Simulation summary

At the PBE+D3(BJ) level, the tetragonal germania (001) surface [I41/amd, no. 141] (6.8 Å film) shows a vacuum work function of 6.6 eV. Experiment gives GeO2 (rutile, P42/mnm) a work function of 5.5 eV.
At the r2SCAN level, a 2D slab of hexagonal boron nitride [P-6m2, no. 187] (3 layers) shows an E_vac − E_CBM of 1.0 eV. When BN (cubic, F-43m) is measured, the electron affinity is -0.3 eV.
According to MACE-MPA-0+D3(BJ) (machine-learned potential), the (100) surface of Mg5CdO6 [C2/m] (4.6 Å film) has a surface energy σ of 2.7 J/m2.
At the r2SCAN+D3(BJ) level, a 2D slab of 1T-hafnium diselenide [P-3m1, no. 164] (3 layers) shows a cleaving energy of 0.4 J/m2.
According to LDA, Se-site P in trigonal zirconium diselenide [P-3m1, no. 164] (under +0.75% of biaxial strain in the (0001) plane, 1 in 18) (remark: doubtful: it includes the strain energy of another functional's geometry) has a substitution energy E_sub of 1.7 eV.
According to PBE+D3(BJ), the alpha-lithium oxide (111) surface (7.9 Å film) has a theoretical bandgap of 2.9 eV. When bulk Li2O (Fm-3m) is measured, the band gap is 8.0 eV.
At the PBEsol level, monoclinic ordered Na0.5Li1.5S3 [Cm, no. 8] shows an electron effective mass of 0.38 mₑ.
At the HSE06 level, the hexagonal cadmium selenide (10-10) surface (3.8 Å film) shows an ionization potential of 6.2 eV. Measurements on CdSe (P63mc) find an ionisation energy of 6.62 eV (photoemission).
At the PBE level, the monoclinic Pb3Se2Te (010) surface [C2/m, no. 12] (6.7 Å film) shows a vacuum work function of 4.4 eV.
According to rev-vdW-DF2, As-site Sn in trigonal RhAsI [P3m1, no. 156] (1 in 9) has a density of states within about 0.4 eV of the Fermi energy of 0.459 states/eV per atom.
According to PET-OMat-S (machine-learned potential), Fe4B3 [C2/c] has a formation energy of -0.3 eV/atom.
According to PBEsol, a neutral vacancy on the Li sublattice in orthorhombic lithium iron(II) chloride [Cmmm, no. 65] (28-atom cell, from the pure elements) has an energy of formation of 2.2 eV.
At the PBEsol level, tetragonal Ga2AlP3 [I-4m2, no. 119] shows a relative permittivity ε_r (electronic contribution, averaged over directions) of 9.812 and a polarization-averaged long-wavelength refractive index of 3.132.
At the PBE level, the (001) surface of BaSi [Cmcm] (22.5 Å film) (remark: doubtful: it includes the strain energy of another functional's geometry) shows a surface energy σ of 0.4 J/m2.
According to HSE06@PBE, a neutral S-on-Se antisite in Mo2S3Se [P3m1] (24-atom cell) has a theoretical largest E_g near the Fermi energy of 1.244 eV and a theoretical gap between the highest occupied and lowest unoccupied levels of 1.244 eV. In experiments on Mo2S3Se (alloy, P63/mmc), the optical gap is 1.79 eV (1 layer, photoluminescence).
At the PBEsol level, the neutral Al self-interstitial in zinc-blende aluminum arsenide (32-atom cell, Al-rich) shows an energy of formation of 3.2 eV.